{"compound": "Al₄CoSc₂Si₂", "space_group": "I4/mmm, no. 139", "method": "r2SCAN with the coupling to phonons", "Sommerfeld coefficient γ (r2SCAN, SOC-corrected where applicable) [mJ/(mol K²)]": 5.53}
{"compound": "magnesium telluride", "space_group": "F-43m, no. 216", "system": "temperature: 300", "method": "Boltzmann equation in PET-MAD, on a structure that the potential relaxed and DFT didn't", "directionally averaged lattice contribution to the thermal conductivity at room temperature (MLFF + BTE) [W/(m K)]": 16.90, "lattice thermal conductivity along the most conductive direction at room temperature from the Boltzmann transport equation with a machine-learned potential [W/(m K)]": 16.90, "min. principal κ_L (300 K, BTE, MLIP) [W/(m K)]": 16.90, "lattice thermal conductivity anisotropy ratio κ_max/κ_min at room temperature (BTE, machine-learned potential)": 1.00, "isotopically pure mean κ_L at room temperature (MLIP, BTE) [W/(m K)]": 17.71, "mean relative phonon linewidth at room temperature (BTE, machine-learning potential) [%]": 0.88}
{"compound": "PbSbO₂Cl", "space_group": "I4mm, no. 107", "method": "HSE06+D3", "atomic volume [A^3/atom]": 18, "measured": "PbSbO2Cl (Cmcm): volume = 18.69 Å³/atom (diffraction)"}
{"compound": "Sn₂Ni₄Sr", "space_group": "I4/mcm, no. 140", "method": "r2SCAN+rVV10, from the optical spectrum", "free-carrier plasma energy [eV]": 3.43}
{"compound": "Cd2(SO4)(OH)2", "space_group": "C2/c", "system": "(31-1) surface", "method": "r2SCAN meta-GGA", "specific surface energy [J/m²]": 0.5}
{"compound": "La₂Ra₂O₅", "space_group": "Cmce, no. 64", "method": "HSE06 hybrid DFT", "calculated min. direct gap [eV]": 4.65, "ρ [g/cm3]": 8.27, "decomposition energy (negative if stable) [meV atom⁻¹]": 69}
{"compound": "Cu2InGaTe4", "space_group": "I-4", "method": "strained cells' levels (r2SCAN, without spin-orbit coupling)", "hole deformation potential [eV]": 2.5}
{"compound": "olivine-type magnesium thioaluminate", "method": "HSE06 with spin-orbit coupling where it matters, averaged at 300 K, over all directions", "HSE06 mean hole effective mass m_h* [mₑ]": 1.74}